Computed values

## Ti₃MoCuNi [I4/mmm]
HSE06 results
E_form: -0.13 eV per atom

## BaCuP [P6̄m2]
AM05 results
E_form: -0.76 eV per atom

## CsMgH₃ [R3̄m]
LDA results
E_form: -0.39 eV per atom

## caesium silver bismuth chloride double perovskite [Fm3̄m]
LDA results
remark: doubtful: it includes the strain energy of another functional's geometry
E_form: -1.50 eV per atom

## YAlSi₂ [P3̄m1]
SevenNet-l3i5 (machine-learned potential) results
E_form: -0.46 eV per atom

## In₄SiGeS₂Te₄ [Amm2]
HSE06 results
remark: doubtful: it includes the strain energy of another functional's geometry
E_form: -0.17 eV per atom

## Mg₂SnGeSe₆ [R3]
LAK results
remark: doubtful: it includes the strain energy of another functional's geometry
E_form: -0.58 eV per atom

## GaAlO₃ [Cm]
r2SCAN results
E_form: -2.63 eV per atom

## InAl3GaPAs4 [Cm]
PET-OMAD-S (machine-learned potential) results
E_form: -0.37 eV per atom

## MgHgSn₂P₄ [I4̄]
WC results
remark: doubtful: it includes the strain energy of another functional's geometry
E_form: -0.14 eV per atom

## Cd2Zn2Se3Te [R3m]
PBEsol results
E_form: -0.53 eV per atom

## La2CdCuSi2 [P-6m2]
vdW-DF3-opt2 results
E_form: -0.54 eV per atom

## RbCsSc₂Se₄ [P6̄m2]
r2SCAN results
E_form: -1.86 eV per atom

## Zr₃Ti₃MnCo₂Pd₃ [Cmm2]
HSE06 results
E_form: -0.29 eV per atom

## KBa₂AgBr₆ [R3]
PBEsol results
E_form: -1.81 eV per atom

## Y2ScAg3O6 [C2/m]
MACE-MPA-0+D3(BJ) (machine-learned potential) results
E_form: -2.41 eV per atom

## L12 Cu₃Al
RPA@r²SCAN results
E_form: -0.19 eV per atom
experiment: Cu3Al (phase not stated): formation enthalpy -16.8 kcal/mol (298 K)

## KMgPCl6 [P312]
r2SCAN results
E_form: -1.47 eV per atom

## tetraarsenic triselenide (As₄Se₃) [R3̄m]
PET-MAD-S 1.6 (machine-learned potential) results
remark: doubtful: it includes the strain energy of another functional's geometry
E_form: -0.03 eV per atom

## InGa₅Sb₆ [P3m1]
PBEsol results
E_form: -0.09 eV per atom

## SrZrPt2 [P4/mmm]
HSE06 results
E_form: -1.01 eV per atom

## lautite (CuAsS)
TM results
remark: doubtful: it includes the strain energy of another functional's geometry
E_form: -0.12 eV per atom
experiment: formation enthalpy -64.11 kJ/mol (298 K, EMF with Cu+ solid electrolyte)

## SrCaCd₂ [Fm3̄m]
r2SCAN results
E_form: -0.35 eV per atom

## K₂OsO₂Br₄ [I4/mmm]
r2SCAN results
E_form: -1.33 eV per atom

## Lu₂TeS [R3m]
HSE06 results
remark: doubtful: it includes the strain energy of another functional's geometry
E_form: -1.70 eV per atom

## BeCdHgS₃ [Cm]
LDA results
remark: doubtful: it includes the strain energy of another functional's geometry
E_form: -0.67 eV per atom

## NaAsSe2 [R3m]
PET-OMAD-S (machine-learned potential) results
E_form: -0.50 eV per atom

## HgMg₃Se₄ [P4̄3m]
MACE-MPA-0 (machine-learned potential) results
E_form: -0.99 eV per atom

## anti-ThCr2Si2-type Er₂BiO₂
SevenNet-l3i5 (machine-learned potential) results
E_form: -2.71 eV per atom

## Rb4IBr3F4 [Amm2]
rSCAN results
remark: doubtful: it includes the strain energy of another functional's geometry
E_form: -1.99 eV per atom

## CsK₅Bi₂ [P3m1]
r²SCAN+SOC results
remark: doubtful: it includes the strain energy of another functional's geometry
E_form: -0.50 eV per atom

## BaTi2O5 [C2]
HSE06 results
E_form: -3.25 eV per atom